formula & symmetry & case & lab value & method & result \\
\hline
Sc$_2$Co$_3$Al$_9$ & C2/c & (10$\bar{1}$) face, spin-unpolarized & - & r2SCAN meta-GGA & E$_{vac}$ − E$_F$ 3.87 eV \\
Ca4NiGe3 & C2/m & - & - & r2SCAN meta-GGA & incompressibility 47 GPa \\
germanium monoselenide & Pmn2$_1$ & - & GeSe (Pnma): smallest direct gap 1.15 eV (single crystal, room-temperature absorption) & HSE06 hybrid DFT & calculated smallest direct gap 1.35 eV \\
Y$_3$GaTe$_2$ & C2/m & - & - & DFT (PBEsol) & ΔH$_f$ -1.17 eV atom⁻¹ \\